Calculated properties

| compound | symmetry | measured | functional | volume per atom [Å^3/atom] |
|---|---|---|---|---|
| MgHfAuB3 | P-3m1 | - | DFT (r2SCAN) | 11.9 |
| KMg2ScS4 | P-3m1 | - | DFT (r2SCAN) | 22.9 |
| Mn₅Ti₄O₁₈ | P-1, #2 | - | DFT (r2SCAN) | 10.2 |
| ZnSb2O4 | P42/mbc | volume = 15.28 Å³/atom (diffraction) | r2SCAN+rVV10 | 15.2 |
| 211 MAX phase Nb₂AlC | - | - | DFT (r2SCAN) | 14.6 |
| half-Heusler HfRhSb | F-43m | - | DFT (r2SCAN) | 20.5 |
| NdCr₁₉O₄₈ | P1, #1 | - | r2SCAN+U | 14.5 |
| Zn2BeO3 | Cmc21 | - | HSE06+D3 | 9.7 |
| Sr₂WO₄(O₂) | P2₁/c, #14 | - | r2SCAN+rVV10 | 15.8 |
| ZnWNF5 | P4 | - | r2SCANh | 14.9 |
| langasite-type Sr₃Fe₃NbSi₂O₁₄ | - | - | r2SCAN+U | 13.4 |
| Lu2Si2O7 | P41212 | volume = 11.70 Å³/atom (293 K, diffraction) | hybrid DFT (HSE06) | 11.8 |
| Zn₂SiS₂ | P3m1, #156 | - | DFT (r2SCAN) | 19.8 |
| Zn7CoTe8 | Pmm2 | - | r2SCAN+rVV10 | 27.8 |
| PbBi₄Ta₂O₁₁Te | P2/c, #13 | - | DFT (r2SCAN) | 15.6 |
| Sr₃Ag₈TiNb₃O₁₃ | P-1, #2 | - | r2SCAN+rVV10 | 14.4 |
| Rb₄K₂O | I4/mmm, #139 | - | DFT (r2SCAN) | 61.2 |
| Ca₂Cu₉Zn₈ | R-3m, #166 | - | DFT (r2SCAN) | 14.5 |
| LaMn₂NTe₂ | Imm2, #44 | - | DFT (r2SCAN) | 25.3 |
| Au₂SbAsTe₂ | P2₁/c, #14 | - | r2SCAN+rVV10 | 26.1 |
| KAl₂GeAs | P2/m, #10 | - | r2SCAN+rVV10 | 24.0 |
| Sb₄Se₃ | R-3m, #166 | - | rev-vdW-DF2 | 28.4 |
| BiGeSbO₆ | P312, #149 | - | vdW-DF-cx | 12.8 |
| Be2GeSiN4 | I-42m | - | DFT (r2SCAN) | 8.7 |